DFT results

Calculations on Nb₅Si₃C Nowotny phase with r²SCAN yield a volume per atom of 14.7 Å^3/atom.
Calculations on Rb₂GaCrI₆ in P1̄, triclinic with r²SCAN yield a volume per atom of 39.6 Å^3/atom.
With r²SCAN, we obtain for LiScP₂O₇ in C2, monoclinic a volume per atom of 11.3 Å^3/atom. Experimentally, LiScP2O7 (P21) has a volume of 12.46 Å³/atom (diffraction).
Calculations on La₄N₃ in Pm3̄m, cubic with PBEsol yield a volume per atom of 20.2 Å^3/atom.
With r2SCAN+rVV10, we obtain for PdPt₂S₆ in P3̄m1, trigonal a volume per atom of 19.3 Å^3/atom.
With r²SCAN, we obtain for Rh3Sn2 in P-6m2 a volume per atom of 17.9 Å^3/atom.
With r2SCAN+rVV10, we obtain for Na₂HgF₂ in I4/mmm, tetragonal a volume per atom of 16.3 Å^3/atom.
Calculations on RaCaPb₂F₈ in I4̄m2, tetragonal with r²SCAN yield a volume per atom of 17.3 Å^3/atom.
With r²SCAN, we obtain for LiNiAs in Pnma, orthorhombic a volume per atom of 13.8 Å^3/atom.
Calculations on KIBr₂Cl₂ in Fmmm, orthorhombic with r2SCAN+rVV10 yield a volume per atom of 33.5 Å^3/atom.
With r²SCAN, we obtain for AcRu₂In₂B in P4/mmm, tetragonal a volume per atom of 19.4 Å^3/atom.
Calculations on cubic perovskite YPd₃B with r²SCAN yield a volume per atom of 15.9 Å^3/atom.
Calculations on Rb₂CaCl₄ in I4/mmm, tetragonal with r2SCAN+rVV10 yield a volume per atom of 32.6 Å^3/atom.
With r²SCAN, we obtain for α-MnS a volume per atom of 17.3 Å^3/atom. When it is measured, the volume is 17.82 Å³/atom (diffraction).
With r²SCAN, we obtain for LiScF₄ in I4/mcm, tetragonal a volume per atom of 10.3 Å^3/atom.
With r²SCAN, we obtain for LaBiO₃ in P2₁/c, monoclinic a volume per atom of 17.2 Å^3/atom.
Calculations on ZrSnN₂ in R3m, rhombohedral with r²SCAN yield a volume per atom of 16.5 Å^3/atom.
Calculations on Na₃Mg₂TaO₆ in C2/m, monoclinic with r²SCAN yield a volume per atom of 10.9 Å^3/atom.
Calculations on BSBr in Cc, monoclinic with r2SCAN+D4 yield a volume per atom of 24.2 Å^3/atom. Experimentally, BSBr (P21/c) has a volume of 26.09 Å³/atom (diffraction).
With HSE06, we obtain for ScAlCO in R3̄m, rhombohedral a volume per atom of 11.6 Å^3/atom. Experiment gives it a volume of 11.55 Å³/atom (293 K, diffraction).
With r2SCAN+rVV10, we obtain for Ag₂ZnCl₆ in C2/m, monoclinic a volume per atom of 22.9 Å^3/atom.
With r2SCAN+rVV10, we obtain for PdBr2F in Immm a volume per atom of 23.7 Å^3/atom.
Calculations on SrPtAl in Pnma, orthorhombic with r²SCAN yield a volume per atom of 22.7 Å^3/atom.
With r²SCAN, we obtain for Tl₂MgF₄ in I4/mmm, tetragonal a volume per atom of 16.3 Å^3/atom.